Simulation summary

With r²SCAN+D3(BJ), we obtain for Bi substituting for Te (site 1 of 2) in TiTe2 in P63mc (1 in 16) an energy of substitution of 1.39 eV.
With HSE06, we obtain for monoclinic InGaAl4N2P4 in Cm, No. 8 a calculated Eg of 1.49 eV.
With HSE06, we obtain for the (100) surface of Mg2Zn3SSe4 in Imm2 (8.0 Å film) an E_surf of 0.41 J/m2.
With r²SCAN+D3(BJ), we obtain for As incorporated on the S sublattice (next to 3 W) in orthorhombic W3VS6Se2 in Imm2, No. 44 (1/12 substitution) a near-Fermi-level density of states (DOS, window half-width ≈ 0.4 eV) of 0.442 states/eV per atom.
Calculations on a neutral N monovacancy in rhombohedral Ti5Al2CN2 in R-3m, No. 166 (supercell of 40 atoms) with r²SCAN yield a near-Fermi-level density of states (DOS, window half-width ≈ 0.4 eV) of 0.447 states/eV per atom.
With PET-OMat-S (machine-learned potential), we obtain for the (110) surface of Au8Ag in I4/mmm (18.3 Å film) an E_surf of 0.79 J/m2.
With HSEsol, we obtain for triclinic InGa3Se4Te4 in P1, No. 1 a calculated Eg of 1.34 eV.
Calculations on the (100) facet of tetragonal Zr2AuGe2 in P4/mbm, No. 127 (13.6-Å-thick slab) with r²SCAN yield an E_surf of 1.59 J/m2.
With SCAN, we obtain for Co incorporated on the Si sublattice in C40 CrSi2 in P6222, No. 180 (1/18 substitution) (remark: doubtful: it includes the strain energy of another functional's geometry) an energy of substitution of 0.55 eV.
With r²SCAN, we obtain for trigonal Ti6Pb2O in P-3m1, No. 164 a near-Fermi-level density of states (DOS, window half-width ≈ 0.4 eV) of 0.940 states/eV per atom.
With PBEsol, we obtain for hexagonal AgZn2 in P63/mmc, No. 194 a volume of 14.7 Å³/atom.
Calculations on tetragonal BiOBr in P4/nmm, No. 129 with HSE06+D3 yield a volume of 21.5 Å³/atom. When it is measured, the volume is 20.64 Å³/atom (diffraction).
With r²SCAN+D3(BJ), we obtain for a neutral O monovacancy (site 2 of 3) in monoclinic BaPtAs2O8 in C2/m, No. 12 (supercell of 36 atoms) a calculated largest Eg near the Fermi energy of 1.947 eV and a calculated E_gap (HOMO-LUMO) of 1.947 eV.
With r²SCAN, we obtain for As incorporated on the Se sublattice in monoclinic LiHSe in Cc, No. 9 (1/24 substitution) (remark: doubtful: the result may have an error that comes from the set-up or the analysis) a largest on-site spin moment of 0.101 μB.
Calculations on Cs2NaTiF6 in Fm-3m with PBEsol yield a unit cell dimension a of 8.725 Å.
Calculations on the (010) facet of monoclinic Bi2InO4F in C2/m, No. 12 (3.4-Å-thick slab) with PBEsol yield an ionisation energy of 6.44 eV.
With PBEsol, we obtain for tetragonal RuCoNi in I4mm, No. 107 a min. optical phonon freq. at Γ (imag. as negative) of 176.5 cm^-1.
With SOGGA, we obtain for monoclinic Fe10SnPb in C2/m, No. 12 a near-Fermi-level density of states (DOS, window half-width ≈ 0.4 eV) of 0.884 states/eV per atom, a spin polarization around the Fermi energy of -9.98 % and a largest on-site spin moment of 2.503 μB.
Calculations on the (110) surface of Fe2CoNi in Pmmm (8.1 Å film) with vdW-DF2 yield a calculated Eg of 0.00 eV.
Calculations on a neutral Al self-interstitial in orthorhombic GaAl6P2As5 in Imm2, No. 44 (supercell of 28 atoms) with r²SCAN yield a maximum displacement of a host atom from its unrelaxed position of 1.703 Å.
With HSE06, we obtain for tetragonal CoPd2 in I4/mmm, No. 139 a near-Fermi-level density of states (DOS, window half-width ≈ 0.2 eV) of 0.286 states/eV per atom, a spin polarization around the Fermi energy of -26.15 % and a largest on-site spin moment of 2.448 μB.
Calculations on a slab model of the (10-10) surface of Cs2LaAgI6 (thickness ≈ 7 Å, Br substituted for the outermost I) with HSEsol yield a calculated Eg of 3.83 eV.
Calculations on monoclinic Lu4PdAuCu2 in Pm, No. 6 with PBEsol yield a near-Fermi-level density of states (DOS, window half-width ≈ 0.4 eV) of 0.651 states/eV per atom, an arithmetic mean of the Voigt and Reuss shear moduli of 32.42 GPa, an aggregate Young's modulus Y (VRH) of 87.16 GPa, a highest Gamma-point phonon wavenumber of the calculated cell of 164.4 cm^-1, a ΔH_mix relative to Lu2AuCu (Pmc21) and Lu2PdCu (Pmc21) of -1.135 meV/atom and a Poisson's ratio (Hill) of 0.344.
Calculations on the (11-20) surface of VSnO2 in R-3m (7.6 Å film) with HSE06 (remark: doubtful) yield a spin polarization around the Fermi energy of 58.13 %.
With r²SCAN+rVV10, we obtain for the (100) facet of tetragonal Ba2HfS2Se2 in I4/mmm, No. 139 (12.3-Å-thick slab) an E_surf of 0.70 J/m2.
With PBEsol+D3(BJ), we obtain for a neutral Sb-on-Br antisite (site 2 of 3) in Sr4SbBr5 in C2/m (30-atom cell) a calculated largest Eg near the Fermi energy of 0.889 eV and a calculated E_gap (HOMO-LUMO) of 0.889 eV.
With PBEsol, we obtain for the (100) surface of Hf2Al in I4/mcm (10.1 Å film) a WF of 3.41 eV.
With r²SCAN, we obtain for Sb incorporated on the Po sublattice in tetragonal Fr5CuO2Po in P4/mmm, No. 123 (1/4 substitution) a calculated largest Eg near the Fermi energy of 0.663 eV and a calculated E_gap (HOMO-LUMO) of 0.000 eV.
With LDA, we obtain for the (10-10) facet of rhombohedral Sc4Au3Ge in R-3m, No. 166 (5.5-Å-thick slab) a WF of 3.45 eV.
With HSE06, we obtain for the (11-20) facet of hexagonal SrPtGa in P-6m2, No. 187 (10.8-Å-thick slab) (remark: doubtful: it includes the strain energy of another functional's geometry) an E_surf of 0.84 J/m2.
With HSE06, we obtain for monoclinic Li2MgRuO4 in P2/m, No. 10 (remark: doubtful) a calculated largest Eg near the Fermi energy of 1.926 eV.
With PBEsol, we obtain for a neutral O vacancy (next to 1 Te) in SrTeO4 in C2/c (24-atom cell, from the pure elements) an E_form of 1.54 eV.